Calculated properties

With DFT (r2SCAN), we obtain for tantalum vanadium oxide (TaVO$_{5}$) in P2$_{1}$/m a cell parameter a of 3.916 Å, a b-axis lattice constant of 3.722 Å, a cell length c of 12.40 Å, a density of 5.731 g/cm³, an average nearest-neighbor distance of 1.796 Å and a ∠(a, c) of the conventional cell of 90.09 °.
Calculations on potassium barium silicide (K$_{2}$BaSi$_{4}$) in Ima2 (+0.75% equibiaxial strain in (001)) with HSEsol yield a calculated smallest direct gap of 1.839 eV.
Experimentally, K2O (Fm-3m) has a volume of 22.22 Å³/atom (diffraction). With DFT (LDA), we obtain for antifluorite K$_{2}$O a cell volume per atom of 19.7 Å^3/atom.
With optB88-vdW, we obtain for CoCu intermetallic in P$\bar{6}$m2 (using the CoPd cell parameters) a density of states N(E) averaged over approximately E$_{F}$ ± 0.2 eV of 1.088 states/eV per atom, a ⟨v$_{F}$⟩ of 2.962 10⁵ m/s, a spin polarisation in the vicinity of the Fermi level of -68.34 % and a largest single-site spin moment (m$_{max}$) of 1.670 Bohr magnetons.
With MACE-MPA-0 (machine-learned potential), we obtain for Sr2NbHfO6 in P4/mmm a formation enthalpy of -3.20 eV per atom.
Calculations on CdHgZnTe3 in Imm2 (+1.5% biaxial strain in the (001) plane) with Stillinger-Weber (force field) yield a strain energy E$_{s}$ of 2.788 meV/atom and an average in-plane stress (tensile positive) of 0.925 GPa.
With HSE06@PBE, we obtain for BiSb$_{3}$Se$_{2}$Te$_{4}$ in Cm (remark: doubtful: the gap is so narrow that the bands may be crossed or inverted) a calculated smallest direct gap of 0.079 eV.
Calculations on gallium arsenide (GaAs) in P4/mmm with PET-MAD-S 1.6 (machine-learned potential) yield an elastic modulus C$_{11}$ of 121.9 GPa, an elastic modulus C$_{12}$ of 41.12 GPa, an elastic modulus C$_{13}$ of 43.20 GPa, an elastic modulus C$_{33}$ of 77.28 GPa and an elastic modulus C$_{44}$ of -8.26 GPa.
With DFT (r2SCAN), we obtain for ordered Sn$_{0.5}$Ge$_{0.5}$Te in P4/mmm (+1% equibiaxial strain in (001)) a cell parameter a of 4.415 Å, a cell length c of 6.179 Å, a density of 6.155 g/cm³, an average nearest-neighbor distance of 3.090 Å, a minimum first-shell distance around Te of 3.090 Å and a maximum first-shell Te–neighbour separation r$_{max}$ of 3.122 Å.
With DFT (LDA), we obtain for ordered Mg$_{0.2}$Zn$_{0.8}$S in I$\bar{4}$m2 a formation enthalpy of -1.03 eV per atom.
Calculations on HgSr$_{2}$B$_{2}$O$_{6}$ in R$\bar{3}$m (-3% equibiaxial strain in (0001)) with LAK (remark: doubtful) yield a hole conductivity effective mass (directional harmonic mean) of 1.239 m_e.
Calculations on PbSiGe$_{2}$ in P$\bar{4}$m2 with DFT (PBE) yield an elastic modulus C$_{44}$ of 34.90 GPa, a ν (Hill average) of 0.255, a v$_{L}$ (polycrystal) of 3.888 km s⁻¹, a polycrystalline transverse sound velocity of 2.229 km s⁻¹ and a Debye temperature (elastic) of 244.8 K.
With DFT (r2SCAN), we obtain for lanthanum nickel gallium antimonide (La$_{2}$NiGaSb$_{4}$) in P$\bar{4}$m2 a density of states N(E) averaged over approximately E$_{F}$ ± 0.2 eV of 0.356 states/eV per atom.
With SCAN, we obtain for Sr2HfRuO6 in I4/m a density of states N(E) averaged over approximately E$_{F}$ ± 0.2 eV of 0.682 states/eV per atom and a largest single-site spin moment (m$_{max}$) of 0.000 Bohr magnetons.
With PW91, we obtain for mercury oxide (HgO) in P6$_{3}$mc a Debye temperature (elastic) of 116.1 K.
Calculations on AgK$_{2}$SbBr$_{6}$ in Fm$\bar{3}$m (4 GPa) with DFT (r2SCAN) yield a cell volume per atom of 30.7 Å^3/atom.
With DFT (PBE), we obtain for tantalum niobium carbide (TaNb$_{3}$C$_{3}$) in R3m (+1.5% equibiaxial strain in (0001)) a cell parameter a of 3.187 Å, a cell length c of 30.46 Å, a density of 9.220 g/cm³, an average nearest-neighbor distance of 2.212 Å, a minimum first-shell distance around Ta of 2.157 Å and a maximum first-shell Ta–neighbour separation r$_{max}$ of 2.157 Å.
When RuO4 (C2/c) is measured, the density is 3.29 g/cm³ (monoclinic, 298 K). Calculations on ruthenium oxide (RuO$_{4}$) in C2/c with r²SCAN+D3(BJ) yield a cell parameter a of 9.143 Å, a b-axis lattice constant of 4.307 Å, a cell length c of 8.270 Å, a density of 3.767 g/cm³, an average nearest-neighbor distance of 1.688 Å and a ∠(a, c) of the conventional cell of 116.7 °.
With MACE-MPA-0 (machine-learned potential), we obtain for BeSO$_{4}$ in I$\bar{4}$ a lowest zone-center optical phonon frequency (negative if imaginary) of 168.8 cm-1.
With DFT (PBE), we obtain for zinc scandium oxide (Zn$_{3}$Sc$_{2}$O$_{6}$) in R3m (remark: doubtful: it includes the strain energy of another functional's geometry) a formation enthalpy of -2.41 eV per atom.
With SevenNet-0 (machine-learned potential), we obtain for Cd$_{3}$MgSe$_{2}$Te$_{2}$ in P3m1 a bulk elastic modulus of 38 GPa.
Experiment gives unstrained CdGa2Se4 (I-4) a smallest direct gap of 2.43 eV (direct, optical absorption). Calculations on defect chalcopyrite CdGa2Se4 in I-4 (+1.5% biaxial strain in the (110) plane) with HSE06@PBE yield a calculated smallest direct gap of 2.142 eV.
With PBEsol+SOC, we obtain for Ta$_{2}$W intermetallic in Fmmm (ε_[100] = +1.5%, uniaxial) a density of states N(E) averaged over approximately E$_{F}$ ± 0.2 eV of 0.922 states/eV per atom and a ⟨v$_{F}$⟩ of 5.477 10⁵ m/s.
With DFT (PBEsol), we obtain for niobium molybdenum nitride (NbMoN$_{2}$) in P$\bar{3}$m1 (ε_[0001] = -3%, uniaxial) a ⟨ε$_{⊥}$⟩ of 0.813 %.